Computed values

A 2D form of orthorhombic SnSe (Pnma) (4 layers thick) was studied in r²SCAN+rVV10, where its calculated minimum vertical band gap equals 1.163 eV. Experiment gives bulk SnSe (orthorhombic (GeS-type, Pnma)) a smallest direct gap of 1.07 eV (single crystal, 20 K, photoreflectance). Within PET-OMat-S (machine-learned potential), GaInSb2 (P3m1) is found to have a lowest q = 0 optical phonon frequency ν_opt (minus sign if imaginary) of 31.57 cm^-1. Sr2CaHg3 (P-3m1) was studied in MACE-MPA-0 (machine-learned potential), where its v_t (polycrystal) equals 1.485 km/s and its elastic Debye temperature θ_D equals 156.2 K. The (010) surface of Cs2AgCuO2 (C2/m) (11.8 Å film) was studied in GGA-PBE, where its surface energy equals 0.18 J/m². A (110) slab of Al3Pt2Nb (Pmc21) (d_slab = 7.4 Å) was studied in GGA-PBE, where its calculated band gap E_g equals 0.00 eV. ZrSiC2 (R3m) was studied in PBE0@PBE, where its calculated minimum vertical band gap equals 2.467 eV. A 2D form of TiZrSe4 (P2/m) (2 layers thick) was studied in DFT-LDA, where its electron work function equals 5.52 eV. PtAg3 (Pm-3m) was studied in GGA-PBE, where its near-Fermi-level density of states (DOS, window half-width ≈ 0.4 eV) equals 0.296 states/eV per atom and its mixing enthalpy (reference states: Ag and Pt, both in space group Fm-3m) equals 9.973 meV/atom. A Nb atom occupying a Ti lattice site (Nb(Ti)) in Heusler SnFe2Ti (Fm-3m) (25% Nb substitution) was studied in GGA-PBEsol (remark: doubtful), where its net spin magnetisation per cell equals 0.972 Bohr magnetons. A Te atom occupying a Cl lattice site (Te(Cl)) (next to 4 Br, 2 Cl, 4 Cs and 4 Rb) in Rb2Cs2Cl3Br (Pmm2) (16.7% Te doping, +0.8% biaxial strain in the (100) plane ({110} in the parent tetragonal cell)) was studied in PBE+D4, where its calculated largest spacing between adjacent energy levels near the Fermi level equals 2.965 eV and its calculated HOMO-LUMO energy gap ΔE_HL equals 0.000 eV. A (100) slab of Al2InP2As (Imm2) (d_slab = 8.0 Å) was studied in PBE0@PBE, where its calculated band gap E_g equals 2.70 eV. The neutral N self-interstitial (N(i)) in GeSi2N4 (Imma) (28 atoms per supercell, pure elements as reference) was studied in GGA-PBE, where its formation energy equals 5.14 eV. Within GGA-PBE, the (11-20) surface of AgCd (P-6m2) (9.0 Å film) is found to have a calculated band gap E_g of 0.00 eV. Experiment gives bulk AgCd (Pm-3m) a band gap of 0 eV (metallic, no gap). TiZrSi2 (Pmc21) was studied in PET-OMat-S (machine-learned potential), where its lowest q = 0 optical phonon frequency ν_opt (minus sign if imaginary) equals 144.6 cm^-1. NiPtCu6 (P-6m2) was studied in r2SCAN meta-GGA, where its cell volume per atom equals 11.9 A^3/atom. A (101) slab of AuNa2 (I4/mcm) (d_slab = 8.7 Å) was studied in r²SCAN+SOC (remark: doubtful), where its near-Fermi-level density of states (DOS, window half-width ≈ 0.2 eV) equals 0.300 states/eV per atom.